First-principles data

At the PBEsol+DMFT level, FeCo4Ga3 in P4/mmm shows a largest persistent d-electron local moment in the paramagnet of 2.524 μ_B and an instantaneous d-shell moment (maximum over sites) of 2.747 μ_B.
At the MACE-MPA-0 (machine-learned potential) level, LuScGa₂O₆ in P3̄, trigonal shows a lowest zone-center optical phonon frequency (negative if imaginary) of -61.67 1/cm.
According to rVV10, C₇H₅Br₂NO₂ in P1̄, triclinic (at p = 3 GPa) has an average volume per atom of 10.5 Å^3/atom. As measured, C7H5Br2NO2 (P-1) at ambient pressure has a volume of 12.35 Å³/atom (293 K, diffraction).
According to DFT-HSE06, HfIrNi in Cmcm, orthorhombic has an electronic DOS in a window of about ±0.2 eV centered on the Fermi energy of 0.501 states/eV per atom.
According to DFT-HSE06, NiLiAs in F4̄3m, cubic has a theoretical bandgap energy of 0.00 eV.
At the MS-B86bl level, TbPdC₂ in Amm2, orthorhombic shows a net magnetization of 1.47 μB/atom.
At the DFT-HSE06 level, Pt₃In in I4/mmm, tetragonal shows a C13 of 203.4 GPa, a C33 of 247.7 GPa, a C44 of 74.92 GPa, a Hill-averaged Poisson ratio of 0.394, an aggregate compressional wave velocity VP of 3.925 km s⁻¹ and a shear sound speed (polycrystalline) of 1.644 km s⁻¹.
At the DFT-r2SCAN level, HfNi6Ge6 in P6/mmm shows a mass density of 9.342 g/cm³, an average nearest-neighbour interatomic distance of 2.444 Å, a length of lattice vector a of 5.068 Å, a unit cell dimension c of 7.722 Å and a mean distance between the nickel site and the 10 closest atoms of 2.508 Å.
According to DFT-r2SCAN, Sr₂LaRuO₆ in P1̄, triclinic (in the unit cell of Ba₂LaRuO₆) has an average nearest-neighbour interatomic distance of 2.152 Å and a mean distance between the strontium site and the 12 closest atoms of 3.055 Å.
According to DFT-PBEsol, PbTiO₃ (PTO) in Amm2, orthorhombic has a mass density of 8.146 g/cm³, an average nearest-neighbour interatomic distance of 1.982 Å, a length of lattice vector a of 3.888 Å, a b-axis length of 5.587 Å, a unit cell dimension c of 5.687 Å and a mean distance between the lead site and the 12 closest atoms of 2.813 Å. As measured, PbTiO3 (P4mm) has a density of 7.78 g/cm³ (ceramic).
According to PET-OMat-S (machine-learned potential), La₂Pt₅Si₂ in P4/mmm, tetragonal (in the unit cell of Y₂Pt₅Si₂) has a G_VRH of 56.67 GPa, a VRH Young's modulus of 154.9 GPa, a C11 of 250.2 GPa, a C12 of 146.1 GPa, a C13 of 169.9 GPa and a C33 of 277.0 GPa.
According to MACE-MPA-0 (machine-learned potential), Hf₂CoCu₃Al₂ in P3m1, trigonal (uniaxial strain ε = +1.6% along [112̄0]) has an average volume per atom of 15.2 Å^3/atom.
At the HSEsol+SOC level, CaCu₄In₂Sn in R3̄m, rhombohedral shows an electronic DOS in a window of about ±0.2 eV centered on the Fermi energy of 0.333 states/eV per atom.
According to BEEF-vdW, Zn₄BiAs₂ in P1, triclinic has an electronic DOS in a window of about ±0.4 eV centered on the Fermi energy of 0.251 states/eV per atom.
At the PBEsol+SOC level, MgYAu₂ in Amm2, orthorhombic shows an electronic DOS in a window of about ±0.2 eV centered on the Fermi energy of 0.514 states/eV per atom and an average vF of 4.677 10⁵ m/s.
At the DFT-HSE06 level, MgCdBeSnS₄ in I4̄, tetragonal shows an enthalpy of formation of -0.82 eV per atom.
At the DFT-r2SCAN level, Nb₆AgAu₃ in Amm2, orthorhombic shows a theoretical bandgap energy of 0.00 eV.
According to r2SCAN-L, MnGe₃S₂Te₂ in R3̄m, rhombohedral has a net magnetization of 0.62 μB/atom.
At the DFT (LDA) level, Ca2AlNbO6 in Fm-3m shows an enthalpy of formation of -3.36 eV per atom.
At the DFT-HSE06 level, LaIn2 in P6/mmm (on the lattice of GdIn2) shows a theoretical bandgap energy of 0.00 eV.
At the MGGAC level, AuBiO2 in C2/m (remark: doubtful) shows a directional harmonic mean hole mass ⟨1/mh*⟩⁻¹ of 1.255 mₑ.
At the rVV10 level, C5H5Br5 in P21/c (at 2 GPa) shows an average volume per atom of 14.6 Å^3/atom. Experimentally, C5H5Br5 (P21/c) at ambient pressure has a volume of 16.50 Å³/atom (150 K, diffraction).
At the DFT (LDA) level, CsRb₂TcO₄ in I4̄2m, tetragonal (remark: doubtful: the cells may be in different spin or electronic states, so their differences needn't come from the stated change) shows a theoretical minimum direct energy gap of 0.852 eV.
According to DFT-r2SCAN, W₂GaC in R3̄m, rhombohedral (in the unit cell of Nb₂GaC) has an average nearest-neighbour interatomic distance of 2.330 Å and a mean distance between the tungsten site and the 3 closest atoms of 2.134 Å.